DFT results

crystal & symmetry & system & experiment & functional & remark & result \\
\hline
chalcopyrite CdGeAs2 & I-42d & +3% uniaxial strain along [110] & unstrained CdGeAs2 (I-42d): highest zone-centre phonon 273.7 cm⁻¹ (room-temperature micro-Raman) & GAM & without LO-TO splitting & maximum zone-center phonon frequency (no LO-TO splitting) 235 cm-1 \\
Hf2GaSb3 & P-4m2 & at 4.5 GPa & - & TPSS & - & V/N 21.1 Å³ per atom \\
Mg3Nb2O8 & C2/m & -4.5% [001] uniaxial strain & - & HSE06 & - & minimum optical phonon frequency ω_min at the Γ point (imaginary modes negative) 125.9 cm-1 \\
Sc6Sn2C & P-3m1 & - & - & HSE06 & doubtful: it includes the strain energy of another functional's geometry & ΔEf -0.67 eV/atom \\
CSi3 & P-6m2 & - & - & PET-MAD-S 1.6 (machine-learned potential) & without LO-TO splitting & maximum zone-center phonon frequency (no LO-TO splitting) 817 cm-1 \\
Ga2Al3N3P2 & R3m & at 5 GPa & - & HSE06 & - & V/N 13.7 Å³ per atom \\
w-BN & - & - & BN (hexagonal, P63/mmc): exciton binding energy 130 meV; BN (phase not stated): refractive index 2.1 (long-wavelength electronic limit) & HSE06+BSE & - & exciton binding energy (lowest direct state) 0.585 eV; energy of the lowest optically active exciton 9.343 eV; real part of the complex refractive index at 589 nm with excitonic effects 2.202 \\
AgScSnO4 & I-4 & - & - & PBEsol & doubtful & orientationally averaged effective hole mass (harmonic average) 4.354 mₑ \\
K2O & Pnma & - & - & MACE-MPA-0 (machine-learned potential) & - & minimum optical phonon frequency ω_min at the Γ point (imaginary modes negative) 53.34 cm-1 \\
IrN2 & P21/c & +2.4% uniaxial strain along [010] & - & HSE06 & - & distance from Ir to its farthest first-shell neighbor 2.154 Å; average lateral strain -0.266 % \\
orthorhombic SnS & Pnma & - & smallest direct gap 1.3 eV (orthorhombic, approximate) & AM05 & - & calculated minimum direct band gap 1.153 eV \\
Li2HfI6 & R-3 & - & - & LDA & - & minimum optical phonon frequency ω_min at the Γ point (imaginary modes negative) 54.10 cm-1 \\
AgIn2Sn2 & Fmm2 & - & - & vdW-DF & - & V/N 28.1 Å³ per atom \\
Ti3Ir2PdGaAl2 & Amm2 & - & - & r2SCAN & - & ΔEf -0.87 eV/atom \\
Sc2WN4 & Fddd & - & - & GW (G0W0 from HSE06) & - & calculated bandgap 1.87 eV \\
LaRh2Si2N & I4/mmm & - & - & HISS & - & electronic density of states near the Fermi level (within about 0.2 eV) 0.234 states/eV per atom \\
ordered In0.25Ga0.5Al0.25P & P-42m & (001) biaxial strain, ε = +0.5% & - & PBEsol & - & V/N 21.5 Å³ per atom \\
Ru2IrCuAl2 & F222 & - & - & PBEsol & - & lattice parameter along the a axis 4.865 Å; unit-cell parameter b 7.362 Å; c 9.411 Å; ρ_calc 10.09 g/cm³; mean nearest-neighbour (NN) spacing 2.420 Å \\
Zn4SeS2Te & Cm & - & - & PBEsol & doubtful & static dielectric constant ε0 10.2 \\
TaSi & Pnma & -0.5% uniaxial strain along [001] & - & SevenNet-0 (machine-learned potential) & without LO-TO splitting & maximum zone-center phonon frequency (no LO-TO splitting) 386 cm-1 \\
CuAg & P-3m1 & - & - & PET-OMat-S (machine-learned potential) & - & V/N 15.0 Å³ per atom \\
In3SbSe2 & I4/mmm & - & - & r²SCAN-L & - & electronic density of states near the Fermi level (within about 0.2 eV) 0.320 states/eV per atom \\
InCdGaF6 & P312 & (0001) biaxial strain, ε = +3.6% & - & r2SCAN & - & perpendicular strain ε⊥ along the (0001) normal -6.452 % \\
Ti3InGa2 & P4/mmm & - & - & PBEsol & - & ΔEf -0.42 eV/atom \\